MgZnGe2O6 (space group Cm, no. 8) by SevenNet-0 (machine-learned potential) -> B0 104 GPa
GaAl2AsP2 (space group Imm2, no. 44) by GFN1-xTB (tight binding) -> B0 67 GPa
lutetium orthotantalate (LuTaO4) (space group Pc, no. 7) by SevenNet-0 (machine-learned potential) -> B0 130 GPa
rock salt gallium monoarsenide (space group Fm-3m, no. 225) by GFN1-xTB (tight binding) -> B0 70 GPa; vs experimental value: GaAs (F-43m): bulk modulus = 76 GPa (polycrystal, 298 K)
InGaAlPAs2 (space group Pm, no. 6) by PET-MAD-S 1.6 (machine-learned potential) -> B0 66 GPa
rock salt scandium(III) nitride (space group Fm-3m, no. 225) by PET-MAD-S 1.6 (machine-learned potential) -> B0 202 GPa; vs experimental value: bulk modulus = 221 GPa (powder, synchrotron XRD in a diamond anvil cell to 53.9 GPa)
SrPdPtAs2 (space group P4/nmm, no. 129) by DFT-PBEsol -> B0 111 GPa
Zn2PI (space group R3m, no. 160) by SevenNet-l3i5+D3(BJ) (machine-learned potential) -> B0 41 GPa
CdMn3Te4 (space group P-3m1, no. 164) by DFT-PBE (remark: not the ground state) -> B0 49 GPa
YPtZn (space group I4mm, no. 107) by DFT-PBEsol -> B0 113 GPa
HfZrBr7Cl (space group P1, no. 1) by PET-OMAD-S+D3(BJ) (machine-learned potential) -> B0 15 GPa
Al2TaNbO8 (space group P2, no. 3) by MACE-MPA-0 (machine-learned potential) -> B0 193 GPa
LaTh2Ir3Cd3 (space group Amm2, no. 38) by PET-OMat-S (machine-learned potential) -> B0 108 GPa
Ga4AlP2As3 (space group R3m) by DFT (LDA) -> B0 81 GPa
Zn3CdCl6Br2 (space group P3m1, no. 156) by PBE+D3(BJ) -> B0 23 GPa
TaWMo10 (space group I4/mmm, no. 139) by EAM (force field) -> B0 265 GPa